{"formula": "Cd1 Ge2 Sm2", "sg": "#127", "xc": "DFT-r2SCAN", "formation energy [eV/atom]": -0.84}
{"formula": "Ba1 In2 La1", "sg": "#51", "xc": "DFT-r2SCAN", "volume [Å³/atom]": 33.9}
{"formula": "BaSi2", "sg": "P63/mmc", "xc": "DFT-r2SCAN", "volume [Å³/atom]": 25.3, "measured": "BaSi2 (P-3m1): volume = 25.20 Å³/atom (diffraction)"}
{"formula": "B1 Be5", "sg": "#194", "xc": "DFT-r2SCAN", "highest vibration at Γ, without the longitudinal shift [cm⁻¹]": 981, "lowest optical vibration [cm⁻¹]": 180, "root-mean-square frequency of the vibrations [cm⁻¹]": 518}